Computed values

| formula | symmetry | system | method | remark | result | lab value |
|---|---|---|---|---|---|---|
| SnO2 | P3221 | - | r²SCAN | - | calculated band gap 2.35 eV | SnO2 (P42/mnm): band gap 3.6 eV (bulk) |
| Nb2SrBa3O9 | P-3m1 | +1.5% biaxial strain in the (0001) plane | DFT-LDA | - | hole mass (harmonic mean over directions) 1.594 m_e; energy relative to the unstrained cell 3.896 meV/atom; mean in-plane stress, positive in tension 2.733 GPa | - |
| ordered GaP0.875As0.125 | F-43m | +2.25% biaxial strain in the (111) plane | PET-OMat-S (machine-learned potential) | - | energy relative to the unstrained cell 10.96 meV/atom; mean in-plane stress, positive in tension 3.533 GPa | - |
| L12 MgAg3 | Pm-3m | - | MACE-MPA-0 (machine-learned potential) | without LO-TO splitting | highest zone-center phonon 195 cm⁻¹ | - |
| Sn2ZrBa3O9 | P4/mmm | +2.4% biaxial strain in the (001) plane | GGA-PBE | - | calculated band gap 0.99 eV | - |
| NaSn2As2 | R-3m | -0.5% biaxial strain in the (0001) plane | GGA-PBEsol | - | lattice constant a 3.983 Å; lattice constant c 27.61 Å; density 5.386 g/cm³; mean distance to the nearest neighbour 2.758 Å; shortest distance from As to its first shell of neighbours 2.679 Å; longest distance from As to its first shell of neighbours 2.679 Å | unstrained NaSn2As2 (rhombohedral layered Zintl phase, R-3m): a = 4, c = 27.562 Å (hexagonal setting, powder XRD) |
| FeCo2Ni | P-6m2 | - | r²SCAN | - | density of states within about 0.2 eV of the Fermi level 0.780 states/eV per atom; mean Fermi velocity 3.388 10⁵ m/s; spin polarisation near the Fermi level -67.18 %; largest spin moment on one atom 2.702 μB | - |
| Ta6Mo | C2/m | +1% uniaxial strain along [010] | EAM (force field) | - | volume 17.7 Å³ per atom | - |
| VWO4 | Cmmm | no spin | GGA-PBE | - | lattice constant a 6.694 Å; lattice constant b 6.849 Å; lattice constant c 2.770 Å; density 7.813 g/cm³; mean distance to the nearest neighbour 1.955 Å | - |
| Sn2ZnCdO6 | R3 | - | HSE06@PBE | - | calculated band gap 2.66 eV | - |
| Zn3Cs2N2S | P6/mmm | - | GGA-PBE | - | calculated band gap 0.21 eV | - |
| MgSn5O6 | P4mm | +3% biaxial strain in the (001) plane | HSE06@PBE | - | calculated smallest direct gap 2.204 eV | - |
| Ti2ZrPb3O9 | Pmm2 | +1% biaxial strain in the (001) plane | HSE | - | calculated band gap 3.38 eV | - |
| BiTeCl | - | atomically thin sheet, +0.8% uniaxial strain along a shortest lattice vector | SevenNet-0 (machine-learned potential) | - | lowest optical phonon at the zone centre (negative if imaginary) 56.51 cm⁻¹ | - |
| PbBF4I | F-43m | - | PET-MAD-S 1.6 (machine-learned potential) | - | volume 17.2 Å³ per atom | - |
| MoWSTe3 | P3m1 | - | PBEsol0 | - | calculated band gap 1.27 eV | - |
| InAgCl4 | R-3m | - | PET-OMat-S+D3(BJ) (machine-learned potential) | - | formation energy -0.95 eV per atom | - |
| MnFe2Ge | Fm-3m | - | GGA-PBEsol | - | density of states within about 0.2 eV of the Fermi level 1.017 states/eV per atom; mean Fermi velocity 1.359 10⁵ m/s; spin polarisation near the Fermi level 94.50 %; largest spin moment on one atom 2.532 μB; Drude plasma energy (mean over directions) 2.644 eV; resistivity times mean free path, ρλ (mean over directions) 12.67 10⁻¹⁶ Ω m² | - |
| Mo2S3Se | - | sheet | HSE | - | calculated band gap 2.15 eV | - |
| ordered Ga0.5Al0.5As | P3m1 | - | GW (G₀W₀@PBE) | - | calculated band gap 1.08 eV | - |
| Cu2NI | I-4m2 | - | PET-MAD-S 1.6 (machine-learned potential) | - | volume 19.8 Å³ per atom | - |
| In5GaP3As3 | Cm | - | WC | doubtful: the gap is so narrow that the bands may be crossed or inverted | calculated smallest direct gap 0.094 eV | - |
| V2SbTe2 | P63/mmc | - | HSE | - | magnetic moment 0.73 μB per atom | - |
| In4C2Ge | R3m | at 2 GPa | rev-vdW-DF2 | - | change in volume -3.916 % | - |
| Ba2TiSnO6 | Amm2 | +2.4% uniaxial strain along [100], other dimensions held | HSE | - | calculated band gap 3.48 eV | - |
| GaCuOSe | R3m | - | revPBE | doubtful: it includes the strain energy of another functional's geometry | formation energy -0.48 eV per atom | - |
| BN | P-6m2 | - | PBE0@PBE | - | calculated band gap 6.36 eV | optical gap 6.04 eV (deep-UV cryogenic micro-photoluminescence of the exciton) |
| cubic TiSnO3 | Pm-3m | on the lattice of PbTiO3 | GGA-PBEsol | - | mean distance to the nearest neighbour 2.121 Å; mean distance from the Sn site to its 12 nearest neighbours 2.771 Å | - |
| VBiSnO5 | P-1 | - | PBE+U | - | largest spin moment on one atom 0.000 μB | - |
| K2Si2O5 | I41/a | -1% biaxial strain in the (110) plane | GGA-PBEsol | doubtful | hole mass (harmonic mean over directions) 5.246 m_e | - |
| 4H-SiC | - | +1% biaxial strain in the (0001) plane, other dimensions held | GGA-PBEsol | without LO-TO splitting | highest zone-center phonon 893 cm⁻¹ | unstrained SiC (3C (zinc blende), F-43m): highest zone-centre phonon 797.5 cm⁻¹ (292 K, FTIR reflectance) |
| ordered PtGe0.5Si0.5 | Pmc21 | - | r²SCAN+SOC | - | calculated band gap 0.00 eV | - |